GW (G0W0 from r²SCAN) run on defect chalcopyrite cadmium aluminum sulfide, start: r²SCAN finished: calculated band gap = 4.6 eV; vs experiment: optical gap = 3.94 eV (assuming a direct transition, at 85 K, from optical transmittance and reflectance, on a single crystal)
r²SCAN+rVV10 run on triclinic Cs3SbTe4 (P1, #1) finished: ρ_calc = 4.58 g/cm3, energy relative to the most stable decomposition products = 49 meV per atom, energy of cohesion = 2.72 eV per atom
DFT (r2SCAN) run on Si: silicon with 1 As and 2 C added, and 2 Si removed, structure 578a2c finished: energy referenced to the starting point = -0.37 eV
VASP (HSE06 on PBE+U geometries) run on Al9Ga27N36 doped with carbon finished: transition level referenced to the VBM = 1.142 eV, hole capture barrier height = 0.262 eV, DLTS peak temperature T_m = 526 K, photoluminescence (PL) transition energy = 2.20 eV
HSE06+D3 run on ZnTe (zinc telluride) finished: total magnetic moment per atom = 0.0 μB per atom
DFT (r2SCAN) run on tetragonal Ag2BaGeS4 (I-42m, #121) finished: ρ_calc = 4.85 g/cm3, energy relative to the most stable decomposition products = -33 meV per atom, energy of cohesion = 3.87 eV per atom; vs experiment: density = 4.898 g/cm³ (tetragonal, calculated from X-ray cell)
hybrid DFT (HSE06) run on trigonal HgO6Sb2 (P-31m, #162) finished: calculated band gap = 2.1 eV
DFT (r2SCAN) run on ZnGa7Te8 (R3m) finished: formation energy per atom = -0.4 eV per atom
DFT (r2SCAN) run on SrZrF6 (R-3m) finished: mean atomic volume = 14 Å³ per atom
DFT (r2SCAN) run on AlN: AlN with 1 C and 3 O added, and 1 Al and 2 N removed, in charge state −1, structure c6dff5 finished: energy referenced to the starting point = -3.36 eV
r²SCAN+U ΔSCF estimate, scaled to measurement run on K2SiH3Br (R3m), site: K2 finished: estimated energy of the first 4f–5d absorption band of Eu²⁺ = 2.87 eV
DFT (r2SCAN) run on trigonal LiNO2Y2 (P-3m1, #164), face: (0 0 1) finished: average surface energy γ_avg of the Wulff particle = 0.83 J m-2, fractional area of the dominant set of symmetry-equivalent faces on the Wulff polyhedron = 62 %, Wulff shape flatness = 1.69, elongation of the equilibrium morphology = 1, equilibrium morphology sphericity = 0.82, formation energy at a particle size of 5 nm = -2.595 eV per atom